Calculated properties

Compound	Symmetry	Theory	Theoretical energy gap [eV]	expt.
chalcopyrite AgAlS2	I-42d	DFT-HSE06	3.19	band gap = 3.13 eV (single crystal, room-temperature gap)
Ta₂Te₂O₁₁	P2₁/c	DFT-HSE06	2.84	-
PaScRa₂O₆	Fm3̄m	DFT-HSE06	5.34	-
ZnNa₂GeO₄	I4̄	DFT-HSE06	4.46	-
Al2C	P63/mmc	HSE06 with spin-orbit coupling	0.38	-
Mg5Tc2N8	Pc	DFT-r2SCAN	2.26	-
Mo₄ZrC₄	C2/m	PBE0	0.00	-
CsSbS₂	C2/c	DFT-HSE06	2.55	-
B₆O₃N₄	P6₃/m	DD-RSH-CAM	8.03	-
FeO	C2/m	DFT-HSE06	1.72	-
Ni₂Zr₃Sc₃	Cm	DFT-r2SCAN	0.00	-
fct PtCo	-	DFT-r2SCAN	0.00	PtCo (phase not stated): band gap = 0 eV (metallic, no gap)
Ge4Se3S	R-3m	DFT-HSE06	0.34	GeS0.25Se0.75 (alloy, Pnma): band gap = 1.27 eV (nanostructure, diffuse reflectance)
Sc7Si6S	Pmmn	DFT-r2SCAN	0.00	-
TiBa₄N₄	P1̄	r²SCANh	1.65	-
TiHg₂Ag₂F₁₈	P3̄	r²SCAN+rVV10	1.68	-
Sc6WN8	Fm-3m	r²SCANh	1.33	-
Sc₇GaAs₈O₃₂	I4̄2m	G0W0 with spin-orbit coupling	6.25	-
TiGd₁₅O₂₄	C2	DFT-HSE06	2.33	-
YSr₂S₃	I4/mmm	DFT-PBEsol	0.00	-
Ga2Al4O9	C2/m	DD-RSH-CAM with spin-orbit coupling	7.46	-
Sr₄NaB₃N₆	Im3̄m	DFT-HSE06	3.14	-
normal spinel SnMg₂O₄	-	DFT-r2SCAN	2.72	-
Ti₅K₉ON₉	Ima2	r²SCANh	2.93	-
NbBO4	I41/amd	r²SCANh	4.03	-
α-Y2Si2O7	P-1	DFT-HSE06	6.58	-
MgCs₂P₂S₆	P2₁/c	DD-r²SCANH with spin-orbit coupling	5.17	-
BaGe₂O₅	Cmce	DFT-HSE06	3.91	-
ScTeS	C2/m	DFT-HSE06	0.00	-
InCaN	P4/nmm	r²SCAN+rVV10	0.00	-
Na₂CaO₄	Fddd	DFT-HSE06	4.02	-
CuPt₂Pd₄Co	P4/mmm	DFT-r2SCAN	0.00	-